Simulation summary

Compound  Space group  System  Theory  Remark  Volume [Å³ per atom]  measured
AgBr₆K₂Mn  C2/m  FM state  r2SCAN  -  29.5  -
Ru₃Ta  Pm3̄m  -  PBEsol+SOC  -  14.3  -
As₄B₃Ga₃P₂  P3m1  -  PBEsol  -  17.2  -
MgSe₂Zn  P3m1  ε_[0001] = +4.5%, uniaxial  PBEsol  -  24.7  -
MgSe₆Sn₅  C2/m  -  PBEsol  -  25.5  -
Ca₄GeS₃Te₂  C2  -  r2SCAN  -  26.8  -
AlMnPd₆  P4/mmm  -  HSE06  doubtful  14.8  -
Al₂Co₃Ti₃  R32  -  MACE-MPA-0 (machine-learned potential)  -  13.7  -
Ga2B4N5P  P3m1  -  rVV10  -  11.7  -
SiF4  C2/c  -1% biaxial strain in the (001) plane  rVV10  -  13.7  unstrained SiF4 (I-43m): volume = 15.83 Å³/atom (diffraction)
Al₅RuTi  P4/mmm  -1% biaxial strain parallel to (001)  r2SCAN  -  15.8  -
NiPt  Pmma  at a pressure of 9 GPa  PBEsol  -  12.4  -
copper zinc tin sulfide  Pm  -  PET-OMat-S+D3(BJ) (machine-learned potential)  -  19.6  Cu2ZnSnS4 (I-4): volume = 20.02 Å³/atom (293 K, diffraction)
As₄Be₂GeSi  Fmm2  -  PET-OMAD-S (machine-learned potential)  -  19.2  -
BaCoLa₂  R3̄m  -  vdW-DF-cx  -  33.1  -
AlGaS₂Se  Cmc2₁  -  HSE06+D3  -  20.9  -
As₃K₂PRu₄  Amm2  -  r2SCAN  -  21.3  -
GePdRu₃Si₂Zr₂  Amm2  -  PET-OMat-S (machine-learned potential)  -  15.7  -
Co₂Hf₃Ru₂Si₅  Pmm2  -  r2SCAN  -  16.0  -
F₆RhZn  P3̄  -  SevenNet-0 (machine-learned potential)  -  13.4  -
MgCd2Te3  C222  C222 order with 13% unlike pairs  PBEsol  -  30.0  -
CaPt2AlSn  P4/nmm  -1% uniaxial strain along [110]  CHGNet 0.3.0 (machine-learned potential)  -  20.6  -
Sr₄Zn  I4/mmm  -1.2% biaxial strain parallel to (100)  PBEsol  -  40.9  -
Ge₄SSeSn₄Te₆  Pm  -2% biaxial strain parallel to (001)  PET-OMAD-S (machine-learned potential)  -  26.7  -